Simulation summary

HSE06 hybrid DFT predicts that CaSc₂O₄ (Cmcm) has a calculated max. energy gap near EF of 4.516 eV and a calculated energy gap between occupied and unoccupied states of 4.516 eV. HSE06 hybrid DFT predicts that a substitutional Sb impurity at the Sn site (SbSn) in Sn₂Si₅Ge₇ (I-4m2) (1/4 substitution) has a calculated max. energy gap near EF of 0.658 eV and a calculated energy gap between occupied and unoccupied states of 0.000 eV. DD-RSH-CAM predicts that Ga₂AlN₃ (P31m) has a calculated max. energy gap near EF of 4.579 eV and a calculated energy gap between occupied and unoccupied states of 4.579 eV. As measured, Ga2AlN3 (alloy, P63mc) has a band gap of 4.09 eV (film, photoluminescence peak). PBEsol+D3 predicts that a substitutional Sb impurity at the Si site (SbSi) in wurtz-stannite Ag₂CdSiS₄ (1/4 substitution) has a calculated max. energy gap near EF of 0.766 eV and a calculated energy gap between occupied and unoccupied states of 0.000 eV. As measured, undoped Ag2CdSiS4 (Pmn21) has a band gap of 2.56 eV (powder, diffuse reflectance). HSE06+D3(BJ) gives Sn substituting for Se (site 1 of 2) in GaSe (P-6m2) (1 in 16) (remark: doubtful) a calculated max. energy gap near EF of 0.716 eV. As measured, undoped GaSe (layered bulk, P-6m2) has a band gap of 2.1 eV (photoluminescence). HSE06 hybrid DFT gives Fe substituting for Si in chalcopyrite CdSiAs2 (I-42d) (10% Fe) a calculated max. energy gap near EF of 0.978 eV, a calculated energy gap between occupied and unoccupied states of 0.000 eV, a net spin magnetic moment per cell of 4 μ_B and a maximum local spin moment of 3.670 μ_B. In the lab, undoped CdSiAs2 (chalcopyrite, I-42d) shows a band gap of 1.55 eV (at Γ). HSE06 hybrid DFT gives a neutral Cl vacancy (site 1 of 3) in MoOCl3 (C2) (30-atom cell) (remark: doubtful: the cell may not be fully relaxed) a calculated max. energy gap near EF of 0.685 eV, a calculated energy gap between occupied and unoccupied states of 0.262 eV and a maximum local spin moment of 0.872 μ_B. HSE06 hybrid DFT predicts that Ga₆AlP₅As₂ (Cm) has a calculated max. energy gap near EF of 2.109 eV and a calculated energy gap between occupied and unoccupied states of 2.109 eV. HSE06 hybrid DFT predicts that B substituting for Si (site 3 of 5) in Sn3Ge4Si5 (Pm) (1 in 10) has a calculated max. energy gap near EF of 0.253 eV and a calculated energy gap between occupied and unoccupied states of 0.000 eV. r2SCAN0 predicts that Hf₂C (Fd-3m) has a calculated max. energy gap near EF of 0.971 eV and a calculated energy gap between occupied and unoccupied states of 0.971 eV. r2SCAN+rVV10 gives a substitutional Al impurity at the Zn site (AlZn) (site 1 of 2) in MgCd₃Zn₂O₆ (Pm) (1/4 substitution) a calculated max. energy gap near EF of 0.505 eV and a calculated energy gap between occupied and unoccupied states of 0.000 eV. DFT-LDA predicts that a neutral Cs self-interstitial (Csᵢ) in CsLaIn₂Br₆ (R3) (supercell of 30 atoms) has a calculated max. energy gap near EF of 2.178 eV and a calculated energy gap between occupied and unoccupied states of 0.259 eV.